{"compound": "Au2PbPAs", "space_group": "Amm2", "system": "in the unit cell of Au2PbPSb", "method": "LDA", "calculated electronic band gap [eV]": 0.00}
{"compound": "ZnO", "space_group": "P42/mmc", "method": "optB88-vdW", "calculated electronic band gap [eV]": 0.00, "measured": "ZnO (wurtzite, P63mc): band gap 3.4 eV (300 K)"}
{"compound": "ScTiPt2", "space_group": "Amm2", "method": "PBEsol", "N(E) within ~0.2 eV of EF [states/eV per atom]": 0.774, "mean Fermi speed [10⁵ m/s]": 3.191}
{"compound": "ordered GaP0.2Sb0.8", "space_group": "I-4", "method": "PBE", "calculated minimum direct band gap [eV]": 0.342}
{"compound": "Cu6GaSn", "space_group": "Pmm2", "system": "+1.6% biaxial (001) strain at constant perpendicular cell length", "method": "PBEsol", "mean nearest-neighbour (NN) spacing [Å]": 2.588, "minimum first-shell distance around Sn [Å]": 2.686, "distance from tin to the furthest atom in its first coordination sphere [Å]": 2.725}
{"compound": "Cr3Co3Ir2", "space_group": "P-6m2", "system": "+0.8% biaxial strain in the (0001) plane", "method": "r2SCAN", "calculated electronic band gap [eV]": 0.00}
{"compound": "CrFeNi2", "space_group": "P4mm", "method": "MACE-MPA-0 (machine-learned potential)", "lowest ω_opt(Γ) (< 0 if imaginary) [cm^-1]": 126.6}
{"compound": "ordered W0.25Mo0.75Te2", "space_group": "P-6m2", "method": "r2SCAN+rVV10", "formation energy from the elements [eV per atom]": -0.25}
{"compound": "Lu2AgTl", "space_group": "Fm-3m", "system": "at 1.5 GPa", "method": "r2SCAN", "N(E) within ~0.2 eV of EF [states/eV per atom]": 0.511, "mean Fermi speed [10⁵ m/s]": 4.026}
{"compound": "CaSrHf2O6", "space_group": "Pmm2", "method": "PBEsol", "remark": "doubtful", "reciprocal of the direction-averaged inverse hole effective mass [m0]": 1.716}
{"compound": "SrBi2O6", "space_group": "P-31m", "method": "PBE", "calculated minimum direct band gap [eV]": 1.583}
{"compound": "HfZrS4", "system": "sheet, +2.4% uniaxial strain along a shortest lattice vector, other dimensions held", "method": "LDA", "ionization potential (IP) [eV]": 6.54}
{"compound": "Ti3Mo5", "space_group": "C2/m", "system": "in the unit cell of W3Mo5", "method": "PBEsol", "calculated electronic band gap [eV]": 0.00}
{"compound": "FeRu", "space_group": "Fd-3m", "method": "LDA", "remark": "not the ground state; doubtful", "formation energy from the elements [eV per atom]": 0.12}
{"compound": "antiperovskite Ca3SbN", "system": "uniaxial strain ∥ [110]: +1%", "method": "PBEsol", "energy difference ΔE with respect to the unstrained lattice [meV/atom]": 0.842, "stress along the uniaxial loading direction (positive for tension) [GPa]": 1.211}
{"compound": "Ga3PAs2", "space_group": "Cm", "system": "+2.4% [001] uniaxial strain, lateral dimensions fixed", "method": "PBE", "mean nearest-neighbour (NN) spacing [Å]": 2.447, "minimum first-shell distance around Ga [Å]": 2.409, "distance from gallium to the furthest atom in its first coordination sphere [Å]": 2.525}
{"compound": "CsRbClI", "space_group": "P4mm", "method": "PBEsol", "electron effective mass m* [m0]": 0.38}
{"compound": "GeSSe", "system": "sheet, +2% biaxial strain in its plane", "method": "PW91", "remark": "doubtful", "ionization potential (IP) [eV]": 6.34}
{"compound": "ScGaAl2N4", "space_group": "P-42m", "method": "SevenNet-0+D3(BJ) (machine-learned potential)", "lowest ω_opt(Γ) (< 0 if imaginary) [cm^-1]": 198.0}
{"compound": "face-centered cubic Ta", "method": "PBEsol", "volume per atom [Å^3/atom]": 18.2, "measured": "Ta (P-421m): volume 18.44 Å³/atom (295 K, diffraction)"}
{"compound": "YAlBN3", "space_group": "P3m1", "method": "SevenNet-l3i5 (machine-learned potential)", "volume per atom [Å^3/atom]": 11.6}
{"compound": "VSn2S6", "space_group": "P-3m1", "method": "LDA", "net magnetic moment μ [μ_B/atom]": 0.11}
{"compound": "cubic perovskite CsSrF3", "method": "LDA (VWN)", "calculated electronic band gap [eV]": 6.11}
{"compound": "BN", "space_group": "P-6m2", "system": "at p = 8 GPa", "method": "HSE06@PBE", "calculated electronic band gap [eV]": 5.55, "measured": "BN (P-6m2) at ambient pressure: optical gap 6.04 eV (deep-UV cryogenic micro-photoluminescence of the exciton)"}
{"compound": "BaHCl", "space_group": "P63/mmc", "method": "RPBE", "remark": "doubtful: it relaxed to a cell whose proportions differ from the given one's by over 8%", "calculated minimum direct band gap [eV]": 3.929}
{"compound": "rhodochrosite (MnCO3)", "space_group": "R-3c", "system": "+2% biaxial strain in the (10-10) plane", "method": "PBEsol", "calculated electronic band gap [eV]": 2.15}
{"compound": "face-centered cubic Au", "method": "PBEsol", "volume per atom [Å^3/atom]": 17.3, "measured": "volume 16.88 Å³/atom (293 K, diffraction)"}
{"compound": "CaMn3Ir4O12", "space_group": "Im-3", "method": "r2SCAN", "net magnetic moment μ [μ_B/atom]": 0.55}
{"compound": "B2 AgGd", "space_group": "Pm-3m", "method": "PBEsol", "net magnetic moment μ [μ_B/atom]": 3.59}
{"compound": "HfSiC2", "space_group": "R3m", "method": "PBE", "remark": "doubtful", "electron effective mass m* [m0]": 0.63}
{"compound": "SrAl2HfO6", "space_group": "Imm2", "system": "-4.5% uniaxial strain along [100]", "method": "SevenNet-0+D3(BJ) (machine-learned potential)", "volume per atom [Å^3/atom]": 10.1}
{"compound": "MnFeCo", "space_group": "I4mm", "system": "uniaxial strain ∥ [110]: -2%", "method": "vdW-DF-cx", "remark": "doubtful", "N(E) within ~0.2 eV of EF [states/eV per atom]": 1.393, "mean Fermi speed [10⁵ m/s]": 2.757, "spin polarisation in the vicinity of the Fermi level [%]": -20.25, "largest on-site spin moment [Bohr magnetons]": 1.382, "energy difference ΔE with respect to the unstrained lattice [meV/atom]": 3.019, "stress along the uniaxial loading direction (positive for tension) [GPa]": -4.483}